DFT results

compound  space group  system  functional  remark  result  observed
spinel ZnAl2S4  -  -  DFT (PBE)  -  volume 18.3 Å³/atom  volume = 17.88 Å³/atom (diffraction)
KSrIn3P4  P-43m, #215  -  DFT (PBE)  -  volume 30.6 Å³/atom  -
LaBiAl2O6  P42/mcm  -  DFT (PBE)  -  electron effective mass 0.47 m_e  -
rhombohedral BiFeO3  R3c, #161  -4.5% equibiaxial strain in (0001)  PET-OMat-S (machine-learned potential)  not the ground state  energy relative to the unstrained cell 50.40 meV/atom; mean in-plane stress, positive in tension -14.40 GPa  -
La2FeAlO6  P4/mmm, #123  -  CHGNet 0.3.0 (machine-learned potential)  -  bulk modulus 173 GPa  -
double perovskite Ba2ScNbO6  -  +0.8% equibiaxial strain in (001)  DFT (PBEsol)  -  static dielectric constant 60.1  unstrained Ba2ScNbO6 (phase not stated): static permittivity = 35.7 (ceramic, microwave)
Li2TiO3  C2/c  -  DFT (PBE)  -  shortest distance from O to its first shell of neighbours 1.968 Å; longest distance from O to its first shell of neighbours 2.325 Å  -
Cd4SeTe3  P-4m2, #115  -  rSCAN  -  theoretical smallest direct gap 1.058 eV  -
GeSi3  P-4m2, #115  -  GW (G0W0 from PBE)  -  theoretical band gap 0.87 eV  -
nevskite (BiSe)  P-3m1, #164  -1.6% equibiaxial strain in (0001)  GFN1-xTB (tight binding)  -  energy relative to the unstrained cell 3.188 meV/atom; mean in-plane stress, positive in tension -1.189 GPa  -
Pb3SnRu2O9  P4/mmm, #123  +1.5% equibiaxial strain in (110)  DFT (PBE)  doubtful: the average over energy may be far from the value at the Fermi level itself, and can even change the other way  density of states within about 0.4 eV of the Fermi level 0.355 states/eV per atom; spin polarisation near the Fermi level -20.18 %  -
VCuI2F  C2/m, #12  -  DFT (PBEsol)  -  volume 22.3 Å³/atom  -